Calculated properties

formula, symmetry, case, method, remark, result, expt.
HfNb2C3, P63mc, no spin, r2SCAN meta-GGA, -, heat of formation -0.80 eV per atom, -
Ba₂CaY₂C₃, C2/m, -, r2SCAN meta-GGA, -, heat of formation 0.22 eV per atom, -
Ba2SiTe4, P21/m, -, r2SCAN meta-GGA, -, ρ 5.05 g cm⁻³; energy above the lowest-energy combination of other phases -4 meV atom⁻¹; crystal binding energy relative to isolated atoms 3.83 eV per atom, "density = 5.2 g/cm³ (monoclinic, calculated from lattice parameters, X-ray)"
B5C2, P21/c, -, r2SCAN meta-GGA, -, volume per atom 7.0 Å3/atom, -
Zr₅GaBi, P-6, spin-unpolarized, r2SCAN meta-GGA, -, heat of formation -0.41 eV per atom, -
Ti₈C₃N₂, C2/m, -, r2SCAN meta-GGA, -, heat of formation -1.18 eV per atom, -
CoPdGa2, Fm-3m, "double counting: fixed, bands: pbesol, kelvin: 600", "PBEsol+DMFT at 600 K with a fixed double counting, paramagnetic", -, "paramagnetic DMFT band gap 0.0 eV; correlation-induced mass enhancement calculated with DMFT 1.90; Sommerfeld coefficient γ per formula unit from DMFT 18.6 mJ/(mol K²); DMFT long-time local moment along one axis in the paramagnetic state, maximum over sites 0.62 μ_B; highest DMFT-calculated instantaneous local moment along the quantization axis 1.46 μ_B", -
Zr₂Ta₈Mn₉, I4/mmm, -, r2SCAN meta-GGA, -, "highest magnetic moment on any atom 3.22 μ_B; J_s 0.00 T; abs((N_↑ − N_↓)/(N_↑ + N_↓)) at E_F 0.00 %; lowest energy among non-FM spin configurations, referenced to FM -24 meV per magnetic atom", -
InAlTe3, Cc, -, r²SCAN+rVV10, -, volume per atom 34.1 Å3/atom, -
Y₆Al₂O, Fm-3m, -, r2SCAN meta-GGA, -, magnetic moment per atom 0.00 μ_B/atom, -
Al₂HfTe₅, P-1, -, r²SCAN+rVV10, -, heat of formation -0.66 eV per atom, -
BaAu₂NbS₄, P1, -, r2SCAN meta-GGA, -, volume per atom 24.2 Å3/atom, -
ordered In₀.₈Al₀.₂N, I-4, -, r2SCAN meta-GGA, -, ρ 6.42 g cm⁻³; energy above the lowest-energy combination of other phases 32 meV atom⁻¹; crystal binding energy relative to isolated atoms 4.09 eV per atom, -
MgRu₂O₆, P-31m, -, HSE06 hybrid DFT, -, calculated direct band gap 2.03 eV; ρ 5.44 g cm⁻³; energy above the lowest-energy combination of other phases 41 meV atom⁻¹, -
Mg2SiSe4, I-4, -, HSE06 hybrid DFT, -, calculated direct band gap 3.36 eV, -
GdBiO₃, R-3, -, r2SCAN meta-GGA, -, ρ 8.66 g cm⁻³; energy above the lowest-energy combination of other phases 81 meV atom⁻¹; crystal binding energy relative to isolated atoms 5.42 eV per atom, -
YBiCoO₆, P-1, -, r²SCAN+U+rVV10, -, ρ 7.07 g cm⁻³; energy above the lowest-energy combination of other phases 163 meV atom⁻¹, -
FeO₂, C2/m, -, r²SCAN+U+rVV10, -, volume per atom 10.1 Å3/atom, FeO2 (P1): volume = 14.21 Å³/atom (diffraction)
RbLi₃TiS₄, R3m, -, HSEsol, -, calculated direct band gap 4.14 eV; ρ 2.12 g cm⁻³, -
lammerite (Cu3(AsO4)2), P21/c, -, r²SCAN+U, the magnetic order is undecided, "highest magnetic moment on any atom 0.73 μ_B; J_s 0.08 T; lowest energy among non-FM spin configurations, referenced to FM -10 meV per magnetic atom", -
ZrTiMn4, P63mc, -, r2SCAN meta-GGA, -, modulus of rigidity 83 GPa; E 187 GPa, -
WMo3N6, C2/m, -, r2SCAN meta-GGA, -, ρ 8.56 g cm⁻³; energy above the lowest-energy combination of other phases 133 meV atom⁻¹; crystal binding energy relative to isolated atoms 5.76 eV per atom; density of states at the Fermi energy 0.03 per eV per atom, -
Ag2PtHfO5, P21/m, -, r2SCAN meta-GGA, -, calculated direct band gap 1.24 eV, -
Ac2PtBiSb, P-6m2, -, r²SCAN+D4, -, volume per atom 32.3 Å3/atom, -
InReS₃, P-1, -, r²SCAN+rVV10, -, heat of formation -0.67 eV per atom, -
(0 1 0)-oriented WCoBe surface, Imma, -, r2SCAN meta-GGA, -, E_surf 3.23 J/m2, -
LiAl(CO₃)₂·10H₂O, P-1, -, r²SCAN+rVV10, -, ρ 1.92 g cm⁻³; energy above the lowest-energy combination of other phases 14 meV atom⁻¹; crystal binding energy relative to isolated atoms 4.15 eV per atom, -
Ni5As4, Pmn21, -, r²SCAN+rVV10, -, ρ 8.06 g cm⁻³; crystal binding energy relative to isolated atoms 4.37 eV per atom; density of states at the Fermi energy 0.462 per eV per atom, -
CaMg2I6, P-31m, -, r2SCAN meta-GGA, -, bulk elastic modulus 26 GPa, -
RbTiCdAs2, Cmme, no spin, r2SCAN meta-GGA, -, heat of formation -0.65 eV per atom, -
Sc2ZrSnO6, R3, -, HSE06 hybrid DFT, -, calculated direct band gap 3.31 eV; bandgap calculated with spin–orbit coupling (SOC) 3.24 eV, -
NiO₂, Pnnm, -, r²SCAN+U, -, magnetic moment per atom 0.00 μ_B/atom, -